Calculations on the (001) surface of Rb2Yb5Si12 (Immm) with r²SCAN+rVV10 yield a surface energy of 0.1 J/m^2.
In experiments on ZrNCl (R-3m), the smallest direct gap is 3.4 eV (at an unstated temperature, by optical absorption). With HSE06 hybrid DFT, we obtain for zirconium chloronitride (P$\bar{3}$m1) a calculated minimum direct energy gap of 3.13 eV.
Calculations on HfO2: monoclinic HfO2 with 1 C and 2 N added, and 2 O removed, structure 663e6f with our DFT code (PBEsol) yield a relative energy (starting structure = 0) of -3.58 eV.
Calculations on LaRe4Al8 (I4/mmm) with DFT (PBE) yield a net magnetic moment μ of 0.0 Bohr magnetons per atom.
With r²SCAN+rVV10, we obtain for CrGa$_4$ (Im$\bar{3}$m) a formation energy per atom of -0.1 eV/atom.
With HSE06+D3, we obtain for Pb2HfO6 (Pbcn) a calculated E$_{gap}$ of 2.4 eV.
Calculations on Sc2Ag (Pnma) with r2SCAN meta-GGA yield an average volume per atom of 22 Å3/atom.
Calculations on the hafnium(II) chloride(0001) surface (R$\bar{3}$m) with r²SCAN+rVV10 yield a VBM depth below vacuum (semi-local functional) of 3.81 eV and an electron affinity (semilocal DFT) of 2.84 eV.
With HSE06 hybrid DFT, we obtain for CrUO$_5$(SeO$_4$) (P$\bar{1}$) a calculated minimum direct energy gap of 3.61 eV.
With HSE06 hybrid DFT, we obtain for La$_3$O$_4$I (P4/mmm) a calculated minimum direct energy gap of 4.02 eV.
Calculations on Cs$_3$SrH$_5$ (P4/mmm) with r2SCAN meta-GGA yield a calculated minimum direct energy gap of 2.86 eV.
With r2SCAN meta-GGA, we obtain for a neutral Ti vacancy in TiPt3 (P63/mmc) a total magnetic moment change ΔM upon vacancy formation of 0.00 μB.
Calculations on Rh$_3$Ga$_4$ (R$\bar{3}$m) with r2SCAN meta-GGA yield a formation energy per atom of -0.6 eV/atom.
Calculations on Sr2Pt2BBr2 (I4/mmm) with r2SCAN meta-GGA yield a net magnetic moment μ of 0.0 Bohr magnetons per atom.
With r²SCAN+rVV10, we obtain for SrLuCuSe3 (Cmcm) a formation energy per atom of -1.8 eV/atom.
With DFT (PBE), we obtain for the (011) surface of ScS2 (Immm) an ionization energy of 5.9 eV.
Experiment gives AlO(OH) (Pnma) a density of 3.378 g/cm³ (diaspore, 298 K, X-ray density). With r2SCAN meta-GGA, we obtain for alpha-aluminum oxide hydroxide a mass per unit volume of 3.38 g/cm^3, an energy above the lowest-energy combination of other phases of -22 meV/atom and an atomisation energy per atom of 5.40 eV/atom.
With VASP (PBEsol with hybrid band edges), we obtain for ZnSe with 42% ZnS, doped with 10^15.6 cm⁻³ N, grown at 600 °C with anion share 0.22 and 10^0 bar of hydrogen, annealed at 600 °C (remark: hydrogen from H2 or its compound with the anion, whichever gives it the lower chemical potential) a log₁₀(p/cm⁻³) of 15.53 and a log10 of the compensating charge density in cm⁻³ of 13.67.
With r2SCAN meta-GGA, we obtain for Ti$_4$N$_5$ (C2/m) a total DOS at the Fermi energy of 0.21 per eV per atom.
In experiments on Mg2NF (I41/amd), the volume is 11.00 Å³/atom (diffraction). Calculations on L-Mg$_2$NF with r2SCAN meta-GGA yield an average volume per atom of 11 Å3/atom.
Calculations on KVTeO$_6$ (P2$_1$/m) with r²SCAN+U yield a calculated minimum direct energy gap of 2.27 eV.
Calculations on CuZnS$_2$ (P$\bar{4}$m2) with a calculation of the electrons' pair interaction (RPA screening on LDA's bands, with Morel-Anderson retardation) yield a μ* (ħω_ph = 25 meV) of 0.11.
With VASP (PBEsol with hybrid band edges), we obtain for a crystal of GaAs with zinc doping of 10^18.2 per cm³, thermally annealed at 475 °C following 640 °C growth at anion share 0.4 under hydrogen at 10^−1 bar (remark: in holes, at the solubility limit) a log10 doping limit (cm⁻³) of 19.38.
Calculations on Pt$_2$CuZn (P4/mmm) with r2SCAN meta-GGA yield an average volume per atom of 14 Å3/atom.
Calculations on BaLaCu$_3$ (R$\bar{3}$m) with r2SCAN meta-GGA yield a net magnetic moment μ of 0.0 Bohr magnetons per atom.
Calculations on the B2 ZrIr(211) surface with DFT (PBE) (remark: perhaps lowered by a distortion) yield a surface energy of 1.4 J/m^2.
Experimentally, WO3 (P21/c) has an electron affinity of 6.4 eV. With r²SCAN+rVV10, we obtain for the tungstic oxide(010) surface (Pnma) a VBM depth below vacuum (semi-local functional) of 9.01 eV and an electron affinity (semilocal DFT) of 7.32 eV.
Calculations on the +1% strained, functionalized Si surface made up of Cl-Si-Si-CH$_3$ dimers with Quantum ESPRESSO (PBE, equivalent core) yield a ΔE$_B$(Si 2p) of the left atom of 0.72 eV.
With r²SCAN+rVV10, we obtain for Na2Lu6Pd5Ag2 (I4/mmm) a formation energy per atom of -0.6 eV/atom.
With HSE (33% exact exchange) defect energies with PBEsol corrections in mass action, we obtain for Cd-doped (10^18.43 cm⁻³) GaAs alloyed with 50% GaSb and grown at 500 °C with an anion share of 0.06 a log₁₀(p/cm⁻³) of 18.35.
With our DFT code (r²SCAN), we obtain for a crystal of BP with beryllium doping of 10^18.54 per cm³, thermally annealed at 700 °C following 1100 °C growth at anion share 1 under hydrogen at 10^−1 bar (remark: in holes, at the solubility limit) a log10 doping limit (cm⁻³) of 18.01.
Calculations on CsRb$_3$Zn$_2$O$_4$ (Cm) with DFT (PBE) yield a formation energy per atom of -1.2 eV/atom.